Calculated properties

Ti3NiSi8 [Pm-3m]
functional: vdW-DF-C09
remark: without LO-TO splitting
ω_max(Γ): 420 cm-1

Mn3Cr4O6F6 [I-43m]
functional: PBE+U
length of lattice vector a: 8.413 Å

Hf1 S2 Se2 Sn1 [P3m1, #156], (0001) in-plane biaxial strain of -3%
functional: GW (G0W0 from PBE)
calculated direct gap E_g,dir: 1.654 eV

Fe1 Mn1 S1 Se1, sheet, -1.2% in-plane uniaxial strain perpendicular to the shortest lattice vector
functional: HSEsol
remark: doubtful
net magnetic moment μ: 0.25 μ_B/atom

Cl3 Gd2 N1 [Pbcn, #60]
functional: PBE+U
largest local spin magnetic moment μ_spin: 6.860 Bohr magnetons

K2 Mo1 O6 Os1 [P4/mmm, #123]
functional: PET-OMat-S (machine-learned potential)
lowest ω_opt(Γ) (< 0 if imaginary): 114.5 cm-1

Ag3 Cu3 Sn2 [Pmm2, #25], (001) in-plane biaxial strain of -1%
functional: PET-OMAD-S (machine-learned potential)
atomic volume: 16.0 Å³/atom

Pb2ZrTiO6 [P4/mmm]
functional: LDA
reciprocal of the direction-averaged inverse hole effective mass: 0.418 m_e

Sr2FeCoO6 [Fm-3m]
functional: r2SCAN
mean density of states in a window of roughly ±0.2 eV centred on E_F: 0.421 states/eV per atom
spin polarization P close to the Fermi level: -64.99 %
largest local spin magnetic moment μ_spin: 2.989 Bohr magnetons

As1 Nb2 O10 Ta1 [P4̄, #81]
functional: PBE
average electron effective mass: 0.59 m_e

B1 Ge1 Li1 O4 [I4̄, #82], (001) in-plane biaxial strain of -2.4%
functional: SevenNet-0 (machine-learned potential)
atomic volume: 10.1 Å³/atom
experimental value: unstrained B1 Ge1 Li1 O4 (I-4): volume = 9.99 Å³/atom (diffraction)

Nb1 Re1 S4 [P6̄m2, #187]
functional: MS2
mean density of states in a window of roughly ±0.2 eV centred on E_F: 0.703 states/eV per atom

Mg1 O2 Zn1 [R3̄m, #166], -2% [0001] uniaxial strain
functional: rigid-ion Morse (force field)
energy relative to the unstrained structure: 3.260 meV atom⁻¹
σ_uniaxial (tensile > 0): -5.553 GPa

wurtzite ZnS
functional: mBJ
calculated band gap: 3.84 eV
experimental value: band gap = 3.91 eV (2H, 2 K, gap at Gamma)

Bi1 Sb3 Te6 [C2/m, #12]
functional: HSE06
calculated band gap: 0.22 eV
experimental value: Bi1 Sb3 Te6 (alloy, R-3m): band gap = 0.17 eV (FTIR absorption edge)

Bi1 Sb1 Tl2 [P4/mmm, #123]
functional: PBE
mean density of states in a window of roughly ±0.2 eV centred on E_F: 0.492 states/eV per atom
mean carrier speed at the Fermi energy: 6.464 10⁵ m/s

hcp Pd [P63/mmc]
functional: PBEsol
remark: without LO-TO splitting
ω_max(Γ): 224 cm-1

Ti₅Al₂C₃ MAX phase, (0001) in-plane biaxial strain of +2%
functional: LDA
calculated band gap: 0.00 eV

Co5 Y1 [P6/mmm, #191], -2.25% [0001] uniaxial strain
functional: r2SCAN
calculated band gap: 0.00 eV

Hf2 N4 Ti1 V1 [P4mm, #99], -3.6% [100] uniaxial strain, lateral dimensions fixed
functional: revTPSS
calculated band gap: 0.00 eV

fluorite-type CoSi₂, (001) in-plane biaxial strain of +0.8%
functional: PET-MAD-S 1.6 (machine-learned potential)
atomic volume: 12.5 Å³/atom
experimental value: unstrained CoSi2 (Fm-3m): volume = 12.87 Å³/atom (diffraction)

TiMoS3 [P21/m], -0.75% biaxial strain in the (001) plane
functional: r2SCAN
mean density of states in a window of roughly ±0.2 eV centred on E_F: 0.354 states/eV per atom
energy relative to the unstrained structure: 1.319 meV atom⁻¹
mean in-plane normal stress in the tension-positive convention: -1.442 GPa

Ag1 Li1 Nb1 O6 Ta1 [R3, #146]
functional: PBE
length of lattice vector a: 5.430 Å
c-axis lattice parameter: 14.06 Å
ρ_calc: 6.724 g/cm^3
⟨d_NN⟩: 1.980 Å
shortest center-to-vertex distance in the Li coordination polyhedron: 2.159 Å
d_max from Li to its first coordination shell: 2.323 Å

Ge1 Mg1 O3 [R32, #155], (112̄0) in-plane biaxial strain of +1.6%
functional: PBEsol+D3(BJ)
remark: doubtful
reciprocal of the direction-averaged inverse hole effective mass: 2.404 m_e